{"formula": "GaSb", "xc": "optB88-vdW", "remark": "doubtful", "polycrystalline shear modulus in the Voigt-Reuss-Hill approximation [GPa]": 27.23, "Young's modulus E in the Hill approximation [GPa]": 67.41, "C11 [GPa]": 68.41, "C12 [GPa]": 30.03, "C44 [GPa]": 34.44, "ν (Hill average)": 0.238, "experiment": "shear modulus 34 GPa (polycrystal, 298 K), Young's modulus 76 GPa (sphalerite), C11 88 GPa, C12 40.3 GPa (at 298 K, from ultrasonic wave velocities), C44 43.2 GPa (300 K), Poisson's ratio 0.3 (sphalerite)"}
{"formula": "PdCo3GeSi", "sg": "Pmma", "xc": "MACE-MPA-0 (machine-learned potential)", "polycrystalline shear modulus in the Voigt-Reuss-Hill approximation [GPa]": 65.93, "Young's modulus E in the Hill approximation [GPa]": 177.2, "ν (Hill average)": 0.344, "polycrystalline longitudinal elastic wave velocity vl [km/s]": 5.663, "vt (polycrystal) [km/s]": 2.764, "elastic-constant Debye temperature TD [K]": 400.3}
{"formula": "Sc₆TiTe₂", "sg": "P-62m", "xc": "MACE-MPA-0 (machine-learned potential)", "polycrystalline shear modulus in the Voigt-Reuss-Hill approximation [GPa]": 24.38, "Young's modulus E in the Hill approximation [GPa]": 63.49, "C11 [GPa]": 78.19, "C12 [GPa]": 41.09, "C13 [GPa]": 43.32, "C33 [GPa]": 69.50}
{"formula": "ordered Sn₀.₅Ge₀.₅Se", "sg": "P4/mmm", "xc": "PBEsol", "remark": "doubtful", "polycrystalline shear modulus in the Voigt-Reuss-Hill approximation [GPa]": 37.42, "Young's modulus E in the Hill approximation [GPa]": 93.26, "C11 [GPa]": 111.0, "C12 [GPa]": 63.20, "C13 [GPa]": 9.40, "C33 [GPa]": 165.3}
{"formula": "2H-Ag", "xc": "MACE-MPA-0 (machine-learned potential)", "polycrystalline shear modulus in the Voigt-Reuss-Hill approximation [GPa]": 27.50, "Young's modulus E in the Hill approximation [GPa]": 74.01, "E − E_fcc [meV atom⁻¹]": 1.78, "ν (Hill average)": 0.345, "polycrystalline longitudinal elastic wave velocity vl [km/s]": 3.424, "vt (polycrystal) [km/s]": 1.664, "experiment": "Ag (Fm-3m): shear modulus 27 GPa (approximate), Young's modulus 82.7 GPa (isotropic), Poisson's ratio 0.37 (polycrystal, 295 K), longitudinal speed of sound 3.8 km/s, transverse speed of sound 1600 m/s"}
{"formula": "GaAl2As3", "sg": "P-3m1", "xc": "PET-OMat-S (machine-learned potential)", "polycrystalline shear modulus in the Voigt-Reuss-Hill approximation [GPa]": 29.78, "Young's modulus E in the Hill approximation [GPa]": 78.75, "C11 [GPa]": 116.0, "C12 [GPa]": 46.94, "C13 [GPa]": 60.59, "C33 [GPa]": 96.50}
{"formula": "In4Sb3P", "sg": "P-43m", "xc": "LDA", "remark": "doubtful", "polycrystalline shear modulus in the Voigt-Reuss-Hill approximation [GPa]": 19.09, "Young's modulus E in the Hill approximation [GPa]": 51.07, "C11 [GPa]": 71.04, "C12 [GPa]": 42.95, "C44 [GPa]": 23.46, "ν (Hill average)": 0.337}
{"formula": "Ca₃MnO₄", "sg": "Pm-3m", "xc": "MACE-MPA-0 (machine-learned potential)", "polycrystalline shear modulus in the Voigt-Reuss-Hill approximation [GPa]": 76.68, "Young's modulus E in the Hill approximation [GPa]": 187.2, "highest Γ-point phonon frequency of the simulation cell [cm⁻¹]": 479.4, "ν (Hill average)": 0.221, "polycrystalline longitudinal elastic wave velocity vl [km/s]": 7.628, "vt (polycrystal) [km/s]": 4.566}
{"formula": "VW₇N₈", "sg": "P3m1", "xc": "SevenNet-0 (machine-learned potential)", "polycrystalline shear modulus in the Voigt-Reuss-Hill approximation [GPa]": 122.3, "Young's modulus E in the Hill approximation [GPa]": 332.3, "C11 [GPa]": 535.5, "C12 [GPa]": 308.2, "C13 [GPa]": 256.1, "C33 [GPa]": 865.2}
{"formula": "ordered W₀.₅Mo₀.₅Se₂", "sg": "P-6m2", "xc": "rev-vdW-DF2", "polycrystalline shear modulus in the Voigt-Reuss-Hill approximation [GPa]": 36.40, "Young's modulus E in the Hill approximation [GPa]": 87.87, "C11 [GPa]": 184.0, "C12 [GPa]": 39.92, "C13 [GPa]": 11.68}
{"formula": "MoSiC₂", "sg": "R3m", "xc": "MACE-MPA-0 (machine-learned potential)", "polycrystalline shear modulus in the Voigt-Reuss-Hill approximation [GPa]": 83.41, "Young's modulus E in the Hill approximation [GPa]": 214.1, "C11 [GPa]": 290.9, "C12 [GPa]": 76.90, "C13 [GPa]": 113.2, "C33 [GPa]": 296.9}
{"formula": "Sc3InN4", "sg": "Cmmm", "xc": "MACE-MPA-0+D3(BJ) (machine-learned potential)", "polycrystalline shear modulus in the Voigt-Reuss-Hill approximation [GPa]": 144.5, "Young's modulus E in the Hill approximation [GPa]": 352.2, "ν (Hill average)": 0.218, "polycrystalline longitudinal elastic wave velocity vl [km/s]": 8.511, "vt (polycrystal) [km/s]": 5.109, "elastic-constant Debye temperature TD [K]": 746.3}
{"formula": "ordered Ga₀.₅Al₀.₅Sb", "sg": "P-4m2", "xc": "PBE", "polycrystalline shear modulus in the Voigt-Reuss-Hill approximation [GPa]": 29.31, "Young's modulus E in the Hill approximation [GPa]": 73.09, "C11 [GPa]": 92.25, "C12 [GPa]": 18.01, "C13 [GPa]": 34.26}
{"formula": "bcc Sb", "xc": "MACE-MPA-0 (machine-learned potential)", "polycrystalline shear modulus in the Voigt-Reuss-Hill approximation [GPa]": 11.74, "Young's modulus E in the Hill approximation [GPa]": 33.21, "ν (Hill average)": 0.414, "polycrystalline longitudinal elastic wave velocity vl [km/s]": 3.259, "vt (polycrystal) [km/s]": 1.248, "elastic-constant Debye temperature TD [K]": 140.8, "experiment": "Sb (R-3m): shear modulus 19.3 GPa, Young's modulus 77.9 GPa (as-cast), Poisson's ratio 0.33 (293 K), Debye temperature 210 K (calorimetric, low-temperature specific heat); Sb (rhombohedral, R-3m): longitudinal speed of sound 3140 m/s, or 3.14 km/s (293 K); Sb (α-As type, R-3m): transverse speed of sound 1800 m/s"}
{"formula": "CaMnPb", "sg": "P4/nmm", "xc": "PET-OMat-S (machine-learned potential)", "remark": "not the ground state", "polycrystalline shear modulus in the Voigt-Reuss-Hill approximation [GPa]": 23.95, "Young's modulus E in the Hill approximation [GPa]": 60.07, "C11 [GPa]": 73.74, "C12 [GPa]": 16.57, "C13 [GPa]": 31.20, "C33 [GPa]": 61.37}
{"formula": "cubic SrZrO₃", "xc": "PBEsol", "polycrystalline shear modulus in the Voigt-Reuss-Hill approximation [GPa]": 99.58, "Young's modulus E in the Hill approximation [GPa]": 249.8, "C11 [GPa]": 352.5, "C12 [GPa]": 77.93, "C44 [GPa]": 80.16, "experiment": "SrZrO3 (perovskite, Pnma): Young's modulus 170 GPa"}
{"formula": "NaCl-type InP", "xc": "GFN1-xTB (tight binding)", "polycrystalline shear modulus in the Voigt-Reuss-Hill approximation [GPa]": 51.13, "Young's modulus E in the Hill approximation [GPa]": 130.9, "total energy per atom referenced to the wurtzite (B4) structure [meV atom⁻¹]": -13.99, "experiment": "InP (F-43m): shear modulus 34.3 GPa (isotropic average of measured elastic constants), Young's modulus 89 GPa"}
{"formula": "ordered GaTe₀.₂₅Se₀.₇₅", "sg": "P3m1", "xc": "PET-OMat-S+D3(BJ) (machine-learned potential)", "polycrystalline shear modulus in the Voigt-Reuss-Hill approximation [GPa]": 17.83, "Young's modulus E in the Hill approximation [GPa]": 44.65, "C11 [GPa]": 84.52, "C12 [GPa]": 24.38, "C13 [GPa]": 11.00, "C33 [GPa]": 36.22}
{"formula": "ZnSe", "xc": "MACE-MPA-0 (machine-learned potential)", "polycrystalline shear modulus in the Voigt-Reuss-Hill approximation [GPa]": 26.41, "Young's modulus E in the Hill approximation [GPa]": 68.73, "C11 [GPa]": 78.50, "C12 [GPa]": 47.24, "C44 [GPa]": 37.53, "experiment": "shear modulus 29.1 GPa, Young's modulus 71 GPa (Kodak Irtran 4), C11 85.9 GPa (zinc blende), C12 50.2 GPa (cubic, single crystal, 298 K), C44 39.6 GPa (single crystal, 298 K)"}
{"formula": "NaSnP", "sg": "P6₃mc", "xc": "PET-MAD-S 1.6 (machine-learned potential)", "polycrystalline shear modulus in the Voigt-Reuss-Hill approximation [GPa]": 26.35, "Young's modulus E in the Hill approximation [GPa]": 63.94, "C11 [GPa]": 87.26, "C12 [GPa]": 21.51, "C13 [GPa]": 19.96, "C33 [GPa]": 49.28}
{"formula": "CdO", "sg": "P4₂/mnm", "xc": "PBE+D3(BJ)", "polycrystalline shear modulus in the Voigt-Reuss-Hill approximation [GPa]": 11.87, "Young's modulus E in the Hill approximation [GPa]": 33.97, "relative energy vs. the sphalerite-type polymorph [meV atom⁻¹]": 18.61, "ν (Hill average)": 0.431}
{"formula": "ordered HgS₀.₈Se₀.₂", "sg": "R3m", "xc": "PET-OMAD-S (machine-learned potential)", "polycrystalline shear modulus in the Voigt-Reuss-Hill approximation [GPa]": 13.68, "Young's modulus E in the Hill approximation [GPa]": 37.93, "C11 [GPa]": 79.87, "C12 [GPa]": 46.03, "C13 [GPa]": 40.43, "C33 [GPa]": 86.30}
{"formula": "wurtzite AlSb", "xc": "r2SCAN", "polycrystalline shear modulus in the Voigt-Reuss-Hill approximation [GPa]": 31.74, "Young's modulus E in the Hill approximation [GPa]": 80.04, "C11 [GPa]": 102.6, "C12 [GPa]": 37.30, "C13 [GPa]": 25.72, "experiment": "AlSb (F-43m): Young's modulus 83 GPa (polycrystal, 298 K); AlSb (zincblende, F-43m): shear modulus 31.1 GPa (isotropic polycrystal average)"}
{"formula": "Li₃AuI₄", "sg": "I4/mmm", "xc": "PET-MAD-S 1.6 (machine-learned potential)", "polycrystalline shear modulus in the Voigt-Reuss-Hill approximation [GPa]": 12.21, "Young's modulus E in the Hill approximation [GPa]": 31.69, "C11 [GPa]": 57.38, "C12 [GPa]": 23.46, "C13 [GPa]": 16.95, "C33 [GPa]": 26.57}
{"formula": "Al₃PAsSb", "sg": "Imm2", "xc": "SevenNet-0 (machine-learned potential)", "polycrystalline shear modulus in the Voigt-Reuss-Hill approximation [GPa]": 26.80, "Young's modulus E in the Hill approximation [GPa]": 70.92}
{"formula": "Ba₂ZrFeO₆", "sg": "Fm-3m", "xc": "MACE-MPA-0 (machine-learned potential)", "polycrystalline shear modulus in the Voigt-Reuss-Hill approximation [GPa]": 43.70, "Young's modulus E in the Hill approximation [GPa]": 116.5, "C11 [GPa]": 146.5, "C12 [GPa]": 100.8, "C44 [GPa]": 67.31, "ν (Hill average)": 0.333}
{"formula": "KInSn", "sg": "F-43m", "xc": "PBEsol", "polycrystalline shear modulus in the Voigt-Reuss-Hill approximation [GPa]": 14.68, "Young's modulus E in the Hill approximation [GPa]": 37.08, "C11 [GPa]": 52.90, "C12 [GPa]": 12.70, "C44 [GPa]": 11.87, "ν (Hill average)": 0.263}
{"formula": "rock-salt SnTe", "sg": "Fm-3m", "xc": "PBE", "polycrystalline shear modulus in the Voigt-Reuss-Hill approximation [GPa]": 27.53, "Young's modulus E in the Hill approximation [GPa]": 67.33, "C11 [GPa]": 115.1, "C12 [GPa]": 3.21, "C44 [GPa]": 16.39, "ν (Hill average)": 0.223, "experiment": "shear modulus 20.8 GPa (isotropic average of measured elastic constants), Young's modulus 51.2 GPa (ultrasonic pulse echo), C11 109.3 GPa (298 K), C12 2.1 GPa (298 K), C44 11.72 GPa (298 K), Poisson's ratio 0.267 (isotropic average of measured elastic constants)"}
{"formula": "gray selenium (Se)", "xc": "r2SCAN+rVV10", "polycrystalline shear modulus in the Voigt-Reuss-Hill approximation [GPa]": 11.24, "Young's modulus E in the Hill approximation [GPa]": 28.59, "C11 [GPa]": 22.78, "C12 [GPa]": 8.46, "C13 [GPa]": 21.51, "experiment": "shear modulus 9 GPa, Young's modulus 24 GPa, C11 19.8 GPa (at room temperature, on a single crystal), C12 7.3 GPa (trigonal, single crystal, 298 K), C13 25.2 GPa (trigonal, single crystal, 298 K)"}
{"formula": "2H-Si₀.₅Ge₀.₅", "xc": "PET-OMat-S (machine-learned potential)", "polycrystalline shear modulus in the Voigt-Reuss-Hill approximation [GPa]": 51.93, "Young's modulus E in the Hill approximation [GPa]": 125.4, "relative energy E_rel (reference: P3m1 structure) [meV atom⁻¹]": 5.35, "ν (Hill average)": 0.208, "calculated Vickers hardness (empirical relation) [GPa]": 7.842, "polycrystalline longitudinal elastic wave velocity vl [km/s]": 6.078}
{"formula": "GaAlBN3", "sg": "C2221", "xc": "MACE-MPA-0 (machine-learned potential)", "polycrystalline shear modulus in the Voigt-Reuss-Hill approximation [GPa]": 129.0, "Young's modulus E in the Hill approximation [GPa]": 320.2, "ν (Hill average)": 0.241, "calculated Vickers hardness (empirical relation) [GPa]": 19.48, "polycrystalline longitudinal elastic wave velocity vl [km/s]": 9.128, "vt (polycrystal) [km/s]": 5.329}
{"formula": "ordered InP₀.₈As₀.₂", "sg": "R3m", "xc": "PBE", "polycrystalline shear modulus in the Voigt-Reuss-Hill approximation [GPa]": 29.89, "Young's modulus E in the Hill approximation [GPa]": 76.31, "C11 [GPa]": 103.0, "C12 [GPa]": 37.04, "C13 [GPa]": 30.59, "C33 [GPa]": 110.1}